Simulation summary

Crystal; Symmetry; System; Method; Remark; Result; experimental value
Cd6SSe3Te2; P3m1; -; r²SCAN; -; "calculated widest gap near the Fermi level 0.511 eV; calculated gap between filled and empty levels 0.511 eV"; -
Al3InP4; P-43m; -; PBEsol; -; "calculated widest gap near the Fermi level 1.638 eV; calculated gap between filled and empty levels 1.638 eV"; -
Al5GaN6; P31m; neutral vacancy on the nitrogen sublattice (site 3 of 3), simulation box of 36 atoms; HSE06@PBE; -; "calculated widest gap near the Fermi level 3.051 eV; calculated gap between filled and empty levels 0.709 eV; net spin moment of the cell 1 μB; largest spin moment on one atom 0.135 μB"; -
WMoSe4; P-6m2; neutral W-on-Mo antisite, 24-atom cell; HSE06@PBE; -; "calculated widest gap near the Fermi level 1.263 eV; calculated gap between filled and empty levels 1.263 eV"; Mo0.5W0.5Se2 (monolayer, P63/mmc): optical gap = 1.65 eV (monolayer, 12 K, photoluminescence)
KY2CuS4; Cmcm; chlorine atom occupying a sulfur lattice site (next to 4 Y), site fraction 1/16; PBEsol; -; "calculated widest gap near the Fermi level 0.800 eV; calculated gap between filled and empty levels 0.000 eV"; -
ordered Sn0.2Si0.8C; P3m1; boron atom occupying a carbon lattice site (site 4 of 5), site fraction 1/15; PBE; -; "calculated widest gap near the Fermi level 1.205 eV; calculated gap between filled and empty levels 0.000 eV"; -
Si3Se2O4; C2; -; HSEsol; -; "calculated widest gap near the Fermi level 3.639 eV; calculated gap between filled and empty levels 3.639 eV"; -
Mo3S4SeTe; Cm; iodine atom occupying a sulfur lattice site (site 1 of 4), site fraction 1/20; r2SCAN+D3(BJ); -; "calculated widest gap near the Fermi level 0.884 eV; calculated gap between filled and empty levels 0.000 eV"; -
MgZnO2; P3m1; Ag substituting for Zn, 1 in 9; LDA; -; "calculated widest gap near the Fermi level 1.060 eV; calculated gap between filled and empty levels 0.000 eV"; Mg0.5Zn0.5O (alloy): band gap = 4.5 eV (film)
ordered Hf0.5Zr0.5O2; Pc; neutral antisite hafnium on the zirconium sublattice, simulation box of 24 atoms; LAK; -; "calculated widest gap near the Fermi level 4.688 eV; calculated gap between filled and empty levels 4.688 eV"; -
GaB3P4; P-43m; neutral vacancy on the gallium sublattice, simulation box of 32 atoms; PBE+D2; -; "calculated widest gap near the Fermi level 0.283 eV; calculated gap between filled and empty levels 0.000 eV"; -
BaAlBO3F2; P-62c; neutral vacancy on the aluminum sublattice, simulation box of 48 atoms; HSE06@PBE; -; "calculated widest gap near the Fermi level 5.295 eV; calculated gap between filled and empty levels 1.907 eV; net spin moment of the cell 3 μB; largest spin moment on one atom 0.424 μB"; undoped BaAlBO3F2 (P-62c): optical gap = 7.52 eV (UV absorption edge)
BiSbTe3; -; silicon atom occupying an antimony lattice site (5-fold site) in a sheet, site fraction 1/6; r2SCAN+rVV10; -; "calculated widest gap near the Fermi level 0.423 eV; calculated gap between filled and empty levels 0.000 eV"; -
1T-HfS2; -; ε_biaxial = +3%, strain plane (0001); HSE06; -; "calculated widest gap near the Fermi level 1.920 eV; calculated gap between filled and empty levels 1.920 eV"; unstrained HfS2 (P-3m1): band gap = 1.96 eV (indirect)
BaTiO3; Pm-3m; Sn substituting for Ti, 1 in 8; r²SCAN; -; "calculated widest gap near the Fermi level 2.368 eV; calculated gap between filled and empty levels 2.368 eV"; undoped BaTiO3 (Pm-3m): band gap = 3.41 eV (thermal gap from high-temperature equilibrium conductivity (above 600 C), conductivity minimum vs PO2)
InGaAlP3; Cm; neutral antisite aluminum on the phosphorus sublattice (next to 2 Al, 1 Ga and 1 In), simulation box of 36 atoms; PBE; doubtful: the moment doesn't fit the electron count, so bands are partly filled on this k-mesh; "calculated widest gap near the Fermi level 0.597 eV; calculated gap between filled and empty levels 0.000 eV"; -
CsCl-type CsH; Pm-3m; -; PBE; -; "calculated widest gap near the Fermi level 2.623 eV; calculated gap between filled and empty levels 2.623 eV"; CsH (Fm-3m): band gap = 4.4 eV (at zero pressure)
ordered Ge0.8Si0.2; Imm2; neutral interstitial germanium, simulation box of 30 atoms; r²SCAN; -; "calculated widest gap near the Fermi level 0.418 eV; calculated gap between filled and empty levels 0.000 eV"; undoped Ge0.8Si0.2 (alloy, Fd-3m): band gap = 0.86 eV (single crystal)
LiCaN; Pnma; -; HSE03; -; "calculated widest gap near the Fermi level 2.175 eV; calculated gap between filled and empty levels 2.175 eV"; -
Rb2PtCl4; P4/mmm; bismuth atom occupying a platinum lattice site, site fraction 1/4; PBEsol; doubtful; calculated widest gap near the Fermi level 0.912 eV; -
Al2TaVO8; Cm; neutral vacancy on the aluminum sublattice (site 1 of 2), simulation box of 36 atoms; PBEsol; -; "calculated widest gap near the Fermi level 1.834 eV; calculated gap between filled and empty levels 0.083 eV"; -
AlSe; P-6m2; S substituting for Se (site 2 of 2), 1 in 16; LDA; -; "calculated widest gap near the Fermi level 1.125 eV; calculated gap between filled and empty levels 1.125 eV"; -
Rb3TaO8; I-42m; -; HSE06@PBE; -; "calculated widest gap near the Fermi level 5.781 eV; calculated gap between filled and empty levels 5.781 eV"; -
ordered Ge0.625Si0.375; P3m1; antimony atom occupying a germanium lattice site (site 5 of 5), site fraction 1/20; optB86b-vdW; -; "calculated widest gap near the Fermi level 0.206 eV; calculated gap between filled and empty levels 0.000 eV"; -
ZnSnP2; P-4m2; -; r²SCAN; -; "calculated widest gap near the Fermi level 0.859 eV; calculated gap between filled and empty levels 0.859 eV"; ZnSnP2 (I-42d): band gap = 1.45 eV (298 K)
beta-NaFeO2-type MgSiN2; -; carbon atom occupying a nitrogen lattice site (site 1 of 2), site fraction 1/16; PBEsol; -; "calculated widest gap near the Fermi level 3.052 eV; calculated gap between filled and empty levels 0.338 eV"; undoped MgSiN2 (wurtzite-type superstructure, orthorhombic, Pna21): band gap = 5.6 eV (powder, X-ray absorption and emission spectroscopy)
B2Te5; I4/m; -; PBEsol; -; "calculated widest gap near the Fermi level 0.882 eV; calculated gap between filled and empty levels 0.882 eV"; -
Sr3SeTe2; P-6m2; neutral Se vacancy, 24-atom cell; PBEsol; -; "calculated widest gap near the Fermi level 1.275 eV; calculated gap between filled and empty levels 0.000 eV"; -
rock-salt CdS; Fm-3m; -; r²SCAN; -; "calculated widest gap near the Fermi level 0.728 eV; calculated gap between filled and empty levels 0.728 eV"; CdS (P63mc): band gap = 2.4 eV (295 K)
ordered AlIn0.5Ga0.5O3; R3; molybdenum atom occupying an aluminum lattice site (site 2 of 2), site fraction 1/8; HSE06@PBE; -; "calculated widest gap near the Fermi level 2.807 eV; calculated gap between filled and empty levels 1.673 eV; net spin moment of the cell 3 μB; largest spin moment on one atom 2.347 μB"; -
GeS; -; phosphorus atom occupying a sulfur lattice site in a sheet, site fraction 1/16; LDA; -; "calculated widest gap near the Fermi level 0.795 eV; calculated gap between filled and empty levels 0.000 eV"; -
ordered AlSe0.75S0.25; P3m1; cadmium atom occupying an aluminum lattice site (site 1 of 4), site fraction 1/16; HSE06; -; "calculated widest gap near the Fermi level 1.450 eV; calculated gap between filled and empty levels 0.000 eV; net spin moment of the cell 0.973 μB; largest spin moment on one atom 0.082 μB"; -